Simulation summary

When Ag2NiSn in #129 is calculated with DFT-LDA (remark: doubtful: it includes the strain energy of another functional's geometry), the formation energy is -0.03 eV/atom.

We ran PET-OMat-S (machine-learned potential) on Al substituting for Ga in spinel CdGa2O4 in Fd-3m (1 in 8) and found that its substitution energy is -2.78 eV.

We ran r2SCAN+D3(BJ) on α-gallium sesquioxide in #167 and found that its volume is 9.8 Å³/atom. When Ga2O3 (C2/m) is measured, the volume is 10.44 Å³/atom (273 K, diffraction).

We ran PET-OMat-S (machine-learned potential) on ZrTa2C3 in #11 and found that its formation energy is -0.78 eV/atom.